Calculated properties

Formula & Space group & System & Method & Volume [Å³/atom] & experiment \\
\hline
Ta3Cr2C & P4132 & - & PBE & 14 & - \\
tetragonal ZnCu2GeTe4 & I-42m, #121 & +1% biaxial strain in the (100) plane & PBE+D3(BJ) & 28 & - \\
rhombohedral ordered Ga0.5Al1.5O3 & R32, #155 & - & MACE-MPA-0 (machine-learned potential) & 9 & - \\
AlBN2 & P-6m2 & - & rVV10 & 12 & - \\
Sc2MnGeTe5 & P3m1 & - & rev-vdW-DF2 & 28 & - \\
monoclinic ordered NiGe0.5Si0.5 & P2_1, #4 & -1.2% biaxial strain in the (001) plane & MACE-MPA-0 (machine-learned potential) & 12 & - \\
orthorhombic Ti2HfPb3O9 & Cmmm, #65 & at 8 GPa & SevenNet-l3i5 (machine-learned potential) & 13 & - \\
rhombohedral CrTi4C5 & R-3m, #166 & -1.5% biaxial strain in the (0001) plane & MACE-MPA-0 (machine-learned potential) & 10 & - \\
wurtzite indium nitride & P6_3mc, #186 & - & PBEsol & 15 & volume = 15.39 Å³/atom (diffraction) \\
NbMoS4 & P-6m2 & -1% uniaxial strain along [1-100] & GFN1-xTB (tight binding) & 17 & - \\
monoclinic ordered In0.8Ga0.2P0.2Sb0.8 & Cm, #8 & +1% biaxial strain in the (010) plane & PET-MAD-S 1.6+D3(BJ) (machine-learned potential) & 32 & - \\
rhombohedral strontium disilicide & R-3m, #166 & - & PBEsol & 24 & SrSi2 (P4332): volume = 23.26 Å³/atom (diffraction) \\